{"formula": "TaZnAl2", "sg": "I-4m2", "case": "on the lattice of WZnAl2", "xc": "r2SCAN", "density of states within about 0.2 eV of the Fermi level [states/eV per atom]": 0.320, "mean Fermi velocity [10⁵ m/s]": 5.848, "Drude plasma energy (mean over directions) [eV]": 4.597, "Drude plasma energy (in the basal plane) [eV]": 4.568, "Drude plasma energy (along c) [eV]": 4.655, "resistivity times mean free path, ρλ (mean over directions) [10⁻¹⁶ Ω m²]": 14.85}
{"formula": "HfAg2", "sg": "P4/nmm", "case": "at 2.5 GPa", "xc": "r2SCAN+SOC", "volume [Å³ per atom]": 18.5}
{"formula": "Sc2S2Te", "sg": "Immm", "case": "+1.5% biaxial strain in the (100) plane", "xc": "r2SCAN", "longest distance from S to its first shell of neighbours [Å]": 2.610, "strain normal to the (100) plane [%]": -0.790}
{"formula": "RbKS5", "sg": "Cm, monoclinic", "case": "at 4.5 GPa", "xc": "MACE-MPA-0 (machine-learned potential)", "volume [Å³ per atom]": 25.0}
{"formula": "HfRuRhGa", "sg": "F-43m", "case": "+4.5% biaxial strain in the (001) plane", "xc": "HSEsol", "computed band gap [eV]": 0.00}
{"formula": "Hg3Zn3SeTe5", "sg": "P3m1, trigonal", "case": "at 1.5 GPa", "xc": "r2SCAN", "lattice constant a [Å]": 4.366, "density [g/cm³]": 6.982, "mean distance to the nearest neighbour [Å]": 2.656, "mean distance from the Hg site to its 4 nearest neighbours [Å]": 2.776}
{"formula": "Cs3AuBr2", "sg": "I4/mmm, tetragonal", "xc": "DD-RSH-CAM", "computed smallest direct gap [eV]": 4.586}
{"formula": "Sc3In", "sg": "P63/mmc, hexagonal", "case": "on the lattice of Ti3In", "xc": "PET-OMAD-S (machine-learned potential)", "remark": "without LO-TO splitting", "top optical phonon [cm⁻¹]": 324}
{"formula": "CaBiAsO6", "sg": "P312", "case": "+1% biaxial strain in the (11-20) plane, other dimensions held", "xc": "MACE-MPA-0+D3(BJ) (machine-learned potential)", "energy relative to the unstrained cell [meV/atom]": 1.960, "mean in-plane stress, positive in tension [GPa]": 2.293}
{"formula": "CsNbO3", "sg": "P4mm, tetragonal", "xc": "sX-LDA", "computed band gap [eV]": 2.91}
{"formula": "LaCN2Cl", "sg": "P21/m", "xc": "PET-OMAD-S (machine-learned potential)", "energy of formation [eV per atom]": -1.04}
{"formula": "BaSiF6", "sg": "R-3", "xc": "PET-MAD-S 1.6 (machine-learned potential)", "volume [Å³ per atom]": 13.5, "experimental value": "BaSiF6 (R-3m): volume = 13.08 Å³/atom (diffraction)"}
{"formula": "ordered In0.2Al0.8P0.2As0.8", "sg": "Imm2, orthorhombic", "xc": "PBEsol", "computed smallest direct gap [eV]": 1.212}
{"formula": "B11 TiAg", "xc": "HSE06", "energy of formation [eV per atom]": -0.06, "experimental value": "formation enthalpy = -3.199 kJ/mol (powder, direct synthesis calorimetry)"}
{"formula": "Cu5InTe", "sg": "P4/mmm, tetragonal", "xc": "HSE06", "bulk modulus [GPa]": 88}
{"formula": "Al4BAs5", "sg": "R3m, rhombohedral", "xc": "PBEsol", "energy of formation [eV per atom]": -0.22}
{"formula": "ordered WAl0.5Ga0.5S4", "sg": "Cm, monoclinic", "xc": "r2SCAN", "shortest distance from Ga to its first shell of neighbours [Å]": 2.315, "longest distance from Ga to its first shell of neighbours [Å]": 2.425}
{"formula": "η-Ti3N2", "case": "at 4.5 GPa", "xc": "HSE06", "density of states within about 0.2 eV of the Fermi level [states/eV per atom]": 0.250}
{"formula": "K3H2F", "sg": "P-3m1, trigonal", "xc": "vdW-DF-cx", "lowest optical phonon at the zone centre (negative if imaginary) [cm⁻¹]": 74.79}
{"formula": "SrZn5", "sg": "P6/mmm, hexagonal", "xc": "HSE06", "remark": "doubtful", "density of states within about 0.2 eV of the Fermi level [states/eV per atom]": 0.417}
{"formula": "Ga2AlB2Sb5", "sg": "Cm", "xc": "PBEsol", "energy of formation [eV per atom]": 0.18}
{"formula": "NaLa2FeO6", "sg": "R-3, rhombohedral", "xc": "PBEsol", "remark": "doubtful", "hole mass (harmonic mean over directions) [m_e]": 5.074}
{"formula": "Y2Ir3Cu", "sg": "R-3m", "xc": "LDA", "density of states within about 0.2 eV of the Fermi level [states/eV per atom]": 0.706}
{"formula": "Ga6PAs4Sb", "sg": "P3m1, trigonal", "xc": "PBEsol", "volume [Å³ per atom]": 23.2}